{"formula": "ZrIrGa5", "sg": "P4/mmm", "xc": "PET-OMat-S (machine-learned potential)", "atomic volume [A^3/atom]": 18}
{"formula": "CrMo3Ru2", "sg": "R-3m", "case": "-2.4% equibiaxial strain in (11-20)", "xc": "r²SCAN", "atomic volume [A^3/atom]": 14}
{"formula": "BaLaTe2", "sg": "R-3m", "xc": "DFT-LDA", "atomic volume [A^3/atom]": 36}
{"formula": "Ca2Cl5Rb", "sg": "Immm", "case": "under an applied pressure of 6 GPa", "xc": "r²SCAN+D3(BJ)", "atomic volume [A^3/atom]": 23}
{"formula": "Cu2MgS2", "sg": "P-3m1", "xc": "rev-vdW-DF2", "atomic volume [A^3/atom]": 16}
{"formula": "GaInO4Zn", "sg": "R3m", "case": "+0.5% equibiaxial strain in (10-10)", "xc": "SOGGA11", "atomic volume [A^3/atom]": 12}
{"formula": "Sc2Zn", "sg": "I4/mmm", "xc": "DFT-LDA", "atomic volume [A^3/atom]": 19}
{"formula": "B3GaP4", "sg": "P3m1", "xc": "GGA-PBEsol", "atomic volume [A^3/atom]": 13}
{"formula": "BaCu2Se2", "sg": "I4/mmm", "xc": "PET-OMAD-S (machine-learned potential)", "atomic volume [A^3/atom]": 21, "measured": "volume = 21.52 Å³/atom (diffraction)"}
{"formula": "Zn2PS4", "sg": "I-42m", "xc": "GGA-PBEsol", "atomic volume [A^3/atom]": 20}
{"formula": "ordered In0.5Al1.5Ru", "sg": "P4/mmm", "xc": "OFR2", "atomic volume [A^3/atom]": 15}
{"formula": "Mg6ZnCd3", "sg": "Cm", "xc": "GGA-PBEsol", "remark": "doubtful: it relaxed to a cell whose proportions differ from the given one's by over 8%", "atomic volume [A^3/atom]": 21}
{"formula": "Al2CaO6Ti", "sg": "R3", "xc": "r²SCAN", "atomic volume [A^3/atom]": 10}
{"formula": "rocksalt SeSn", "case": "uniaxial [110] strain of +1.2%", "xc": "HSE", "atomic volume [A^3/atom]": 27, "measured": "unstrained SeSn (Fm-3m): volume = 27.27 Å³/atom (diffraction)"}
{"formula": "CeMg2Si2-type As2BaPd2", "xc": "r²SCAN", "atomic volume [A^3/atom]": 22}
{"formula": "AgGe2S4Y", "sg": "P2/m", "xc": "PET-OMat-S (machine-learned potential)", "atomic volume [A^3/atom]": 21}
{"formula": "ZrS3", "sg": "P21/m", "case": "-3% uniaxial strain along [010]", "xc": "PET-OMat-S+D3(BJ) (machine-learned potential)", "atomic volume [A^3/atom]": 20}
{"formula": "Ni2Ti", "sg": "Fd-3m", "case": "uniaxial [001] strain of -1.6%", "xc": "DFT-LDA", "atomic volume [A^3/atom]": 12}
{"formula": "PbFCl-type BaFI", "xc": "PET-MAD-S 1.6 (machine-learned potential)", "atomic volume [A^3/atom]": 29, "measured": "volume = 28.74 Å³/atom (diffraction)"}
{"formula": "Mo2Ti", "sg": "Cmcm", "xc": "SevenNet-0 (machine-learned potential)", "atomic volume [A^3/atom]": 16}
{"formula": "GeMo6Si2", "sg": "P-62m", "xc": "r²SCAN", "atomic volume [A^3/atom]": 15}
{"formula": "SiSn", "sg": "P63mc", "case": "-0.5% biaxial strain in the (0001) plane", "xc": "GFN1-xTB (tight binding)", "atomic volume [A^3/atom]": 27}
{"formula": "TaNi2", "sg": "P6/mmm", "xc": "r²SCAN", "atomic volume [A^3/atom]": 13, "measured": "TaNi2 (I4/mmm): volume = 13.23 Å³/atom (diffraction)"}
{"formula": "ordered GaAs0.25Sb0.75", "sg": "Amm2", "xc": "PET-MAD-S 1.6 (machine-learned potential)", "atomic volume [A^3/atom]": 27}
{"formula": "dolomite-type B2BaO6Sn", "case": "-1.5% equibiaxial strain in (0001)", "xc": "r²SCAN", "atomic volume [A^3/atom]": 13}
{"formula": "K2Ba2BiSb", "sg": "P-4m2", "case": "-0.75% biaxial strain in the (100) plane", "xc": "r²SCAN", "atomic volume [A^3/atom]": 47}
{"formula": "PdTi2Zn", "sg": "I4/mmm", "xc": "PET-OMat-S (machine-learned potential)", "atomic volume [A^3/atom]": 16}
{"formula": "Al2CuTi", "sg": "P4mm", "xc": "AM05", "atomic volume [A^3/atom]": 15}
{"formula": "CaCdTe2", "sg": "P4/mmm", "xc": "r²SCAN+SOC", "atomic volume [A^3/atom]": 31}
{"formula": "C2HgN2Se2", "sg": "P21/c", "xc": "rVV10", "atomic volume [A^3/atom]": 22}
{"formula": "GaNb", "sg": "P2_1/m", "xc": "GGA-PBEsol", "atomic volume [A^3/atom]": 16}
{"formula": "ordered Cd0.6Zn0.4S0.2Te0.8", "sg": "Cm", "xc": "HISS", "atomic volume [A^3/atom]": 30}